Task: estimate the DFT (PBEsol) result for delafossite copper indium oxide in R-3m (under biaxial strain of -3% in the (0001) plane).
Answer: volume 13 Å^3/atom
Experiment gives unstrained CuInO2 (R-3m) a volume of 13.60 Å³/atom (diffraction).

Q: What does DFT (PBE) give for AlGaO<sub>3</sub> in R-3 (under biaxial strain of -1.2% in the (10-10) plane)?
A: The volume is 9 Å^3/atom.